WSn3S5Se3 (Cm)
functional: r2SCAN meta-GGA
volume: 24.8 Å³/atom

HfZr3Ni2Ge2Si2 (Cm, monoclinic), (010) biaxial strain, ε = -3%
functional: DFT-LDA
calculated band gap: 0.00 eV

Li-Ta-Rh-Tl compound LiTaRhTl (F-43m, cubic)
functional: vdW-DF-C09
electron effective mass: 3.22 m_e

In3Al3As5Sb (P3m1)
functional: GGA-PBEsol
volume: 26.5 Å³/atom

CS2 (Cmce, orthorhombic)
functional: rVV10
remark: without LO-TO splitting
highest zone-center phonon: 1512 cm-1
experimental value: highest zone-centre phonon 1530 cm⁻¹ (ATR infrared)

MgInBr3 (magnesium indium bromide) (Pnma, orthorhombic)
functional: r²SCAN+rVV10
hole mass (harmonic mean over directions): 0.953 m_e

C6H22Br4N2Sn (P-1, triclinic)
functional: rVV10
lowest optical phonon at the zone centre (negative if imaginary): 36.26 cm⁻¹

D0a TaNi3, +2% uniaxial deformation along [100]
functional: r2SCAN meta-GGA
longest distance from Ni to its first shell of neighbours: 2.652 Å
mean transverse strain: -0.518 %

Cs2Cu2HfSe4 (cesium copper hafnium selenide) (P1, triclinic)
functional: GGA-PBEsol
energy relative to the C222 order with 100% unlike pairs: 107.2 meV/atom

W-Mo-Ga compound W2MoGa2 (P4/mbm, tetragonal), same cell size and shape as Ta2MoGa2
functional: mBEEF
density of states within about 0.2 eV of the Fermi level: 0.680 states/eV per atom

Y2CuAgSe4 (yttrium copper silver selenide) (Pm, monoclinic), (001) biaxial strain, ε = +2.4%
functional: HSE06 hybrid DFT
calculated band gap: 2.16 eV

UAsS (P4/nmm, tetragonal)
functional: MACE-MPA-0 (machine-learned potential)
bulk modulus: 95 GPa
experimental value: bulk modulus 105 GPa (high-pressure energy-dispersive X-ray diffraction)

PbAs2S4 (R-3m, rhombohedral)
functional: HSE06 hybrid DFT
calculated smallest direct gap: 1.397 eV
hole mass (harmonic mean over directions): 0.819 m_e

In3Ga4Sb4As3 (R3m, rhombohedral)
functional: r2SCAN meta-GGA
density: 5.489 g/cm³
mean distance to the nearest neighbour: 2.602 Å
lattice constant a: 4.333 Å
lattice constant c: 74.53 Å
mean distance from the Sb site to its 4 nearest neighbours: 2.713 Å

In4Al3As4Sb3 (R3m, rhombohedral)
functional: r2SCAN meta-GGA
volume: 28.8 Å³/atom

Hf-Pt-Cu compound Hf2Pt3Cu3 (Pmmm, orthorhombic)
functional: r2SCAN meta-GGA
formation energy: -0.59 eV/atom

Y-Cr-Co compound YCrCo6 (P4/mmm, tetragonal)
functional: GGA-PBEsol
remark: doubtful
density of states within about 0.2 eV of the Fermi level: 1.167 states/eV per atom
spin polarisation near the Fermi level: -65.21 %
largest spin moment on one atom: 1.255 μB
magnetocrystalline anisotropy (positive for an easy axis): -0.101 meV/atom
magnetocrystalline anisotropy per volume (positive for an easy axis): -1.359 MJ/m³
orbital moment of the most magnetic element: 0.002 μB

Rh-Co-Ir-Al compound RhCo2Ir2Al5 (P4/mmm, tetragonal), same cell size and shape as RhCo2Ni2Al5
functional: TM
density of states within about 0.2 eV of the Fermi level: 0.190 states/eV per atom
spin polarisation near the Fermi level: 39.27 %
largest spin moment on one atom: 0.445 μB

rhodochrosite (MnCO3), +2% strain along the [0001] axis, no transverse cell relaxation
functional: MACE-MPA-0 (machine-learned potential)
energy relative to the unstrained cell: 1.745 meV/atom
uniaxial stress, positive in tension: 2.486 GPa

Sn4CdTe5 (P-6m2)
functional: r2SCAN meta-GGA
calculated band gap: 0.00 eV

wurtzite MgSe (P63mc), -1.5% uniaxial strain along [11-20]
functional: TASK
electron effective mass: 0.26 m_e

IF5 (Cmc21)
functional: PET-OMat-S+D3(BJ) (machine-learned potential)
volume: 17.0 Å³/atom
experimental value: IF5 (C2/c): volume 15.91 Å³/atom (diffraction)

LaNiGe (lanthanum nickel germanide) (P63/mmc, hexagonal)
functional: WC
density of states within about 0.2 eV of the Fermi level: 1.065 states/eV per atom

Sn3PbO8 (tin lead oxide) (Pm, monoclinic), (001) biaxial strain, ε = +2%
functional: revTPSS
median energy of the optical transitions: 5.442 eV
energy relative to the unstrained cell: 5.132 meV/atom
mean in-plane stress, positive in tension: 3.822 GPa

WC (tungsten carbide) (P213, cubic)
functional: r2SCAN meta-GGA
reflectance at 589 nm: 53.28 %
refractive index at 589 nm: 3.001
extinction coefficient at 589 nm: 3.112
refractive index at 193 nm: 2.517
extinction coefficient at 193 nm: 2.714

HgCd2S2Te (P3m1, trigonal)
functional: GGA-PBEsol
formation energy: -0.38 eV/atom

MgZn4S2Se3 (R3m, rhombohedral)
functional: r2SCAN meta-GGA
volume: 22.0 Å³/atom

CoCrSb (cobalt chromium antimonide) (Pnma, orthorhombic)
functional: PBEsol+DMFT
largest lasting moment of a d shell in the paramagnet: 2.499 μB
largest instantaneous moment of a d shell: 3.088 μB

NbNi4Al (F-43m)
functional: GGA-PBEsol
bulk modulus: 216 GPa

BaSe (P63/mmc)
functional: r2SCAN meta-GGA
volume: 36.6 Å³/atom
experimental value: BaSe (Fm-3m): volume 35.94 Å³/atom (diffraction)

NbAsP (P2/c)
functional: r2SCAN meta-GGA
calculated band gap: 0.00 eV

Zr2Pt2Se7Te (P3m1, trigonal)
functional: DFT-LDA
density of states within about 0.4 eV of the Fermi level: 0.248 states/eV per atom